Q: What does SevenNet-0 (machine-learned potential) give for chalcopyrite AgGaS$_2$ (I$\bar{4}$2d)?
A: The average volume per atom is 22.2 Å³/atom.
Experiment gives it a volume of 21.15 Å³/atom (diffraction).

Q: What does DFT-LDA give for a 2D form of monoclinic WTiS$_2$Se$_2$ (Cm) (1-layer slab)?
A: The density of states within about 0.2 eV of the Fermi energy is 0.460 states/eV per atom.

Q: What does DFT-LDA give for a neutral Nb-on-Ti antisite in TiNbN2 (I41/amd) (32-atom cell)?
A: The density of states within about 0.4 eV of the Fermi energy is 0.471 states/eV per atom.

Task: estimate the DFT (PBE) result for orthorhombic Li$_2$Pd$_3$Pt$_9$Cd$_2$ (Fmm2).
Answer: density of states within about 0.4 eV of the Fermi energy 0.751 states/eV per atom